Calculated properties

When rhombohedral perovskite KNbO3 (+0.8% (0001) biaxial strain) is calculated with PET-OMAD-S (machine-learned potential), the average volume per atom is 13.0 A^3/atom. When unstrained KNbO3 (P4mm) is measured, the volume is 12.98 Å³/atom (diffraction). We ran CHGNet 0.3.0 (machine-learned potential) on GaB2P3 [Cmc21, #36] (-1.2% (100) biaxial strain) and found that its E_strained − E_unstrained is 2.011 meV/atom and its avg. in-plane stress (+ = tension) is -2.039 GPa. When Cu2InGaO4 [P-3m1] is calculated with DFT-PBEsol, the average volume per atom is 12.3 A^3/atom. We ran DFT (LDA) on TiO2 [P42/nmc, #137] (remark: doubtful) and found that its reciprocal of the direction-averaged inverse hole effective mass is 1.030 m_0. In the lab, TiO2 (anatase, I41/amd) shows a hole mass of 0.8 m_e (298 K). When Au is calculated with PBE+D3, the bulk modulus B0 is 159 GPa. As measured, Au (Fm-3m) has a bulk modulus of 173.2 GPa (300 K). We ran PBE+D4 on Cd5ZnS3Se3 [P3m1, #156] (+0.5% (0001) biaxial strain) and found that its calculated bandgap is 0.65 eV. When ZnSiSb2 [P4/mmm, #123] (at the lattice parameters of ZnSiBi2) is calculated with DFT (LDA), the electronic DOS in a window of about ±0.2 eV centered on the Fermi energy is 0.516 states/eV per atom. We ran r2SCAN+D3(BJ) on ScTe2Bi3Se [R3m, #160] (remark: doubtful: it includes the strain energy of another functional's geometry) and found that its formation energy is -0.30 eV per atom. We ran MACE-MPA-0 (machine-learned potential) on Ba2SnPbO6 [P4/mmm, #123] and found that its formation energy is -2.07 eV per atom. When ordered Ge0.375Si0.625 [Pmm2, #25] is calculated with PBE0, the calculated smallest direct gap is 1.822 eV. When AgIO3 [P63, #173] is calculated with DFT-PBE, the reciprocal of the direction-averaged inverse hole effective mass is 2.231 m_0. We ran DFT (LDA) on antiferrodistortive EuTiO3 (+2.4% (001) biaxial strain) and found that its average volume per atom is 11.6 A^3/atom. In experiments on unstrained EuTiO3 (Pm-3m), the volume is 11.91 Å³/atom (diffraction). We ran DFT-r2SCAN on a free-standing 2D crystal of ZnI2 and found that its ionization energy is 6.35 eV. We ran DFT-PBEsol on CsAgF3 perovskite (+4.5% (001) biaxial strain, out-of-plane dimension fixed) and found that its electronic DOS in a window of about ±0.2 eV centered on the Fermi energy is 0.210 states/eV per atom. When a free-standing 2D crystal of MoSTe (under an in-plane biaxial strain of +1%) is calculated with DFT-PBE (remark: doubtful), the ionization energy is 4.35 eV. When In4Ga2P3As3 [Cm] is calculated with HSE06+D3(BJ), the calculated bandgap is 1.03 eV. We ran DFT-PBEsol on InGa3P3As [P3m1] and found that its a-axis lattice constant is 3.948 Å, its unit cell dimension c is 13.05 Å, its calculated density is 4.637 g/cm³ and its mean nearest-neighbour (NN) spacing is 2.394 Å. When TbNdNi2As2 [P63/mmc, #194] is calculated with DFT-PBE, the average volume per atom is 19.1 A^3/atom. We ran PET-OMat-S (machine-learned potential) on rhombohedral BaTiO3 and found that its total energy with respect to the Amm2 structure is -0.50 meV/atom. We ran DFT-PBEsol on IrMoO5 [Amm2, #38] and found that its maximum first-shell bond length around iridium is 2.048 Å. When Cd3ZnS2Se2 [Cm] is calculated with DFT (LDA) (remark: doubtful: it includes the strain energy of another functional's geometry), the formation energy is -0.62 eV per atom. When tsumoite (BiTe) (-2% (0001) biaxial strain) is calculated with PBE+D3(BJ), the a-axis lattice constant is 4.330 Å, the unit cell dimension c is 24.31 Å, the calculated density is 8.496 g/cm³, the mean nearest-neighbour (NN) spacing is 3.081 Å, the distance from tellurium to the closest atom in its first coordination shell is 3.054 Å and the maximum first-shell bond length around tellurium is 3.488 Å. Measurements on unstrained BiTe (P-3m1) find a = 6.47 Å (298 K). Measurements on unstrained BiTe (tsumoite, P-3m1) find a density of 8.16 g/cm³ (measured specific gravity). We ran GFN1-xTB (tight binding) on SnSi2 [I4/mmm, #139] and found that its average volume per atom is 16.7 A^3/atom. We ran PET-MAD-S 1.6 (machine-learned potential) on Si5C3 [Cm, #8] (shear strain of +2.25% between the [001] and [010] directions) and found that its E_strained − E_unstrained is 2.467 meV/atom and its tangential stress is 2.944 GPa. When CoRuNi2Ge4 [Pm] (-1.2% uniaxial strain along [010]) is calculated with DFT-PBEsol, the a-axis lattice constant is 5.582 Å, the length of lattice vector b is 3.136 Å, the unit cell dimension c is 6.100 Å, the calculated density is 8.834 g/cm³, the mean nearest-neighbour (NN) spacing is 2.357 Å and the distance from cobalt to the closest atom in its first coordination shell is 2.357 Å. When ordered Hf0.5Ti1.5CN [Pmm2, #25] (+3% strain applied along the [010] axis) is calculated with DFT-PBEsol, the maximum first-shell bond length around carbon is 2.224 Å and the average lateral strain is -0.498 %. We ran DFT-PBEsol on ordered MgZr0.5Ti0.5O3 [I4/m, #87] and found that its calculated density is 4.176 g/cm³, its mean nearest-neighbour (NN) spacing is 2.006 Å, its a-axis lattice constant is 5.404 Å, its unit cell dimension c is 7.725 Å and its average distance from the Mg site to its 12 nearest neighbors is 2.741 Å. When AuCuMn2As2 [P-4m2, #115] is calculated with PET-OMat-S (machine-learned potential), the average volume per atom is 16.4 A^3/atom. When ZrSnS2Se2 [P3m1, #156] is calculated with DFT-PBE, the electron effective mass is 0.45 m_0. When CdCl2 [P42/mnm, #136] is calculated with PET-OMat-S (machine-learned potential), the total energy with respect to the Pnnm structure is 0.99 meV/atom. When K2Na3NiO4 [Pmn21, #31] is calculated with DFT-r2SCAN, the maximum atom-resolved spin moment is 1.850 μ_B. We ran PET-OMat-S (machine-learned potential) on Ti3Mo3Al2C4 [P3m1] and found that its average volume per atom is 12.5 A^3/atom.